DFT results

optB88-vdW//rev-vdW-DF2 gives Al13Rh4 (space group C2/m) a formation energy of -0.62 eV/atom. optB88-vdW//rev-vdW-DF2 gives nickel trifluoride (space group R-3) (remark: not checked against measurements; open d shells are described poorly without a U) a formation energy of -1.76 eV/atom. r2SCAN+rVV10//rev-vdW-DF2 gives skutterudite IrP3 (space group Im-3) (remark: not checked against measurements) a formation energy (from solid Ir and black phosphorus) of -0.74 eV/atom. RPBE//rev-vdW-DF2 gives CdCl2-type NiCl2 (space group R-3m) (remark: not checked against measurements; open d shells are described poorly without a U) a formation energy of -0.59 eV/atom. Measurements on it find a formation enthalpy of -305.33 kJ/mol (298.15 K). optB88-vdW//rev-vdW-DF2 predicts that Zn11Ir2 (space group I-43m) (remark: not checked against measurements) has a formation energy of -0.18 eV/atom. RPBE//rev-vdW-DF2 gives Ti7Br16 (space group Pnnm) (remark: not checked against measurements; has imaginary modes; open d shells are described poorly without a U) a formation energy (from solid Ti and Br₂ gas) of -1.11 eV/atom. rev-vdW-DF2 predicts that dihafnium silicide (space group I4/mcm) has a formation energy of -0.72 eV/atom. Experimentally, it has a formation enthalpy of -190 kJ/mol (298 K). RPBE//rev-vdW-DF2 predicts that rutile palladium dioxide (remark: not checked against measurements; counts from a falsely ferromagnetic state of an element; has imaginary modes; open d shells are described poorly without a U) has a formation energy of -0.11 eV/atom. r2SCAN+rVV10 on rescaled r2SCAN geometries predicts that ZrN (space group Fm-3m) has a formation energy of -2.03 eV/atom. When it is measured, the formation enthalpy is -365.5 kJ/mol (298 K). r2SCAN+rVV10//rev-vdW-DF2 predicts that copper diphosphide (space group P21/c) (remark: not checked against measurements) has a formation energy (from solid Cu and black phosphorus) of -0.17 eV/atom. RPBE//rev-vdW-DF2 predicts that CrB-type AlZr has a formation energy of -0.47 eV/atom. Measurements on it find a formation enthalpy of -106 kJ/mol (Knudsen effusion). DFT (r2SCAN) gives Ta2AlC (space group P63/mmc) a formation energy of -0.61 eV/atom. r2SCAN+rVV10//rev-vdW-DF2 predicts that Ti3B4 (space group Immm) (remark: not checked against measurements) has a formation energy of -1.02 eV/atom. r2SCAN+rVV10//rev-vdW-DF2 predicts that alpha-tungsten monoboride (remark: not checked against measurements) has a formation energy of -0.39 eV/atom. Experiment gives WB (I41/amd) a formation enthalpy of -17 kcal/mol (298 K). rev-vdW-DF2 predicts that tungsten tetrachloride (space group C2/m) (remark: not checked against measurements; has imaginary modes) has a formation energy of -1.02 eV/atom. When WCl4 (C2/m) is measured, the formation enthalpy is -443 kJ/mol (298 K). optB88-vdW//rev-vdW-DF2 predicts that beta1-trinickel silicide has a formation energy of -0.39 eV/atom. In the lab, it shows a formation enthalpy of -149 kJ/mol, or -0.386 eV/atom (298 K). RPBE on rescaled r2SCAN geometries gives Ni2Si (space group Pnma) a formation energy of -0.52 eV/atom. Measurements on it find a formation enthalpy of -33.6 kcal/mol (δ, orthorhombic). RPBE//rev-vdW-DF2 predicts that beta-Mo8O23 (remark: not checked against measurements) has a formation energy of -1.83 eV/atom. Experimentally, it has a formation enthalpy of -1.9471 eV/atom (298 K). PBEsol on rescaled r2SCAN geometries predicts that CoAl (space group Pm-3m) (remark: run without spin, though r2SCAN would give the crystal moments) has a formation energy of -0.63 eV/atom. In experiments on CoAl (Pm-3m), the formation enthalpy is -26.4 kcal/mol (298 K). r2SCAN+rVV10//rev-vdW-DF2 predicts that C14 ZrAl2 (space group P63/mmc) has a formation energy of -0.62 eV/atom. Experimentally, ZrAl2 (P63/mmc) has a formation enthalpy of -168.9 kJ/mol (C14 Laves, MgZn2 type (hP12), 298 K, solution calorimetry in liquid Al). r2SCAN+rVV10//rev-vdW-DF2 predicts that Zr5Si4 (space group P41212) has a formation energy of -0.98 eV/atom. In the lab, Zr5Si4 (P41212) shows a formation enthalpy of -0.941 eV/atom (298 K). PBEsol on rescaled r2SCAN geometries gives zirconium disilicide (space group Cmcm) a formation energy of -0.76 eV/atom. When it is measured, the formation enthalpy is -151 kJ/mol (C49, 298 K). optB88-vdW//rev-vdW-DF2 gives CrB-type niobium monoboride (space group Cmcm) (remark: not checked against measurements) a formation energy of -0.75 eV/atom. r2SCAN+rVV10//rev-vdW-DF2 gives Ti5P3 (space group Pnma) (remark: not checked against measurements) a formation energy (from solid Ti and black phosphorus) of -1.25 eV/atom. RPBE on r2SCAN geometries predicts that AlTi2C (space group P63/mmc) has a formation energy (against diamond) of -0.74 eV/atom. r2SCAN+rVV10//rev-vdW-DF2 gives Zr3O (space group R-3c) (remark: not checked against measurements) a formation energy of -1.57 eV/atom. rev-vdW-DF2 gives cubic tantalum monocarbide (remark: not checked against measurements) a formation energy of -0.66 eV/atom. Measurements on it find a formation enthalpy of -146.5 kJ/mol (298 K). RPBE on r2SCAN geometries predicts that MoN (space group Pnma) has a formation energy of -0.22 eV/atom. When MoN (phase not stated) is measured, the formation enthalpy is -17 kcal/mol. RPBE//rev-vdW-DF2 predicts that Cu5Zn8 (space group I-43m) (remark: not checked against measurements) has a formation energy of -0.10 eV/atom. Experimentally, it has a formation enthalpy of -158 kJ/mol, or -0.126 eV/atom (298 K). RPBE//rev-vdW-DF2 gives Al4Ni3 (space group Ia-3d) a formation energy of -0.61 eV/atom. r2SCAN+rVV10//rev-vdW-DF2 gives β1-ZnNi (remark: not checked against measurements) a formation energy of -0.25 eV/atom.